When Sn2Ge3SSe4 (Cm) is calculated with LDA, the volume is 23.2 Å³/atom.

When α-cristobalite SiO2 (P43212) (-1% uniaxial strain along [110]) is calculated with Vashishta (force field), the volume is 13.5 Å³/atom. Measurements on unstrained SiO2 (P41212) find a volume of 14.40 Å³/atom (338 K, diffraction).

We ran WC on BaAgBi (P63/mmc) and found that its volume is 32.1 Å³/atom. Measurements on it find a volume of 32.39 Å³/atom (diffraction).

We ran GFN1-xTB (tight binding) on Al4GaP4Sb (Cm) (biaxially strained by -1.5% in the (001) plane) and found that its volume is 21.8 Å³/atom.